DFT results

Within BEEF-vdW, Bi$_{2}$Zn$_{2}$Ca in P$\bar{3}$m1 is found to have a volume of 29.4 Å³ per atom.

triclinic Pb4Cu4TeSSe4 in #2 (+2.4% isotropic strain within the (100) plane) was studied in vdW-DF3-opt2, where its volume equals 23.3 Å³ per atom.

Measurements on unstrained TaKO3 (Pm-3m) find a volume of 12.69 Å³/atom (298 K, diffraction). cubic perovskite TaKO$_{3}$ (ε$_{biax}$ = +1% in the (110) plane) was studied in r²SCAN-L, where its volume equals 13.0 Å³ per atom.

Within r²SCAN, FeLa$_{3}$O$_{6}$ in Cmc2$_{1}$ is found to have a volume of 15.8 Å³ per atom.